spinel cobalt(II,III) sulfide by HSE06 hybrid DFT -> spin moment of Co 2.45 μB
Al2Co3Si3O12 in Ia-3d by rVV10 -> spin moment of Co 2.55 μB
CoTiO3 in R-3 by PBE+U -> spin moment of Co 2.55 μB [measured: ordered moment 3.08 μB (for Co, at 1.5 K, by neutron diffraction, on a powder)]
Heusler Co2FeGe in Fm-3m by DFT-LDA -> spin moment of Co 1.20 μB, spin moment of Fe 2.58 μB [measured: ordered moment 2.56 μB (for Fe, 5 K, powder neutron diffraction)]
cobalt thiophosphate (CoPS3) in C2/m by r2SCAN meta-GGA -> spin moment of Co 2.46 μB [measured: ordered moment 3.5 μB (monoclinic layered, single crystal, for Co, 10 K, single-crystal neutron diffraction)]